Computed values

Formula  Symmetry  System  Method  Result  measured
VWN2  Imm2  -  PET-OMat-S (machine-learned potential)  arithmetic mean of the Voigt and Reuss shear moduli 210.3 GPa; Hill-averaged Young's modulus 529.0 GPa; VRH Poisson's ratio 0.258; longitudinal wave speed c_L in a polycrystal 7.495 km/s; polycrystalline shear wave velocity 4.280 km/s; Debye temperature (elastic) 668.5 K  -
NiAgRu2  P4/mmm  -  PET-OMat-S (machine-learned potential)  arithmetic mean of the Voigt and Reuss shear moduli 70.96 GPa; Hill-averaged Young's modulus 191.0 GPa; C11 290.4 GPa; C12 173.7 GPa; C13 171.7 GPa; C33 247.8 GPa  -
Tl2InGaSe4  I-42m  -  PET-MAD-S 1.6 (machine-learned potential)  arithmetic mean of the Voigt and Reuss shear moduli 12.68 GPa; Hill-averaged Young's modulus 32.99 GPa; highest zone-center phonon frequency of the computed cell 249.3 cm^-1; E_mix (ref. TlInSe2 and TlGaSe2, both I4/mcm) 0.649 meV atom⁻¹; VRH Poisson's ratio 0.301; longitudinal wave speed c_L in a polycrystal 2.562 km/s  -
Cs2RbI3  P-3m1  -  DFT (LDA)  arithmetic mean of the Voigt and Reuss shear moduli 10.07 GPa; Hill-averaged Young's modulus 25.32 GPa; highest zone-center phonon frequency of the computed cell 76.15 cm^-1; E_mix (ref. CsI and RbI, both Pm-3m) 4.043 meV atom⁻¹; VRH Poisson's ratio 0.258; longitudinal wave speed c_L in a polycrystal 2.529 km/s  -
SiC  P-6m2  -0.5% biaxial strain in the (0001) plane  rev-vdW-DF2  arithmetic mean of the Voigt and Reuss shear moduli 60.58 GPa; Hill-averaged Young's modulus 150.8 GPa; C11 535.0 GPa; C12 186.5 GPa; C13 5.08 GPa  unstrained SiC (hexagonal, P63mc): Young's modulus = 400 GPa (single crystal, whisker); unstrained SiC (phase not stated): shear modulus = 179 GPa (ceramic, armour-grade tile, density 3.152 g/cm3, ultrasonic)
rock-salt ZrN  Fm-3m  -  PET-OMAD-S (machine-learned potential)  arithmetic mean of the Voigt and Reuss shear moduli 134.1 GPa; Hill-averaged Young's modulus 339.1 GPa; C11 530.4 GPa; C12 94.75 GPa; C44 95.86 GPa; VRH Poisson's ratio 0.265  shear modulus = 159 GPa (NaCl type), Young's modulus = 510 GPa (fcc), C11 = 471 GPa (295 K, neutron scattering), C12 = 88 GPa (rock salt), C44 = 138 GPa (rock salt), Poisson's ratio = 0.25
GaAl3N4  P-4m2  +1% uniaxial strain along [001]  DFT-PBEsol  arithmetic mean of the Voigt and Reuss shear moduli 115.4 GPa; Hill-averaged Young's modulus 289.3 GPa; C11 392.9 GPa; C12 42.87 GPa; C13 150.6 GPa  -
delta′-LiAl3  Pm-3m  -  PET-OMAD-S (machine-learned potential)  arithmetic mean of the Voigt and Reuss shear moduli 41.89 GPa; Hill-averaged Young's modulus 101.8 GPa; C11 113.9 GPa; C12 32.54 GPa; C44 42.73 GPa; highest zone-center phonon frequency of the computed cell 370.7 cm^-1  -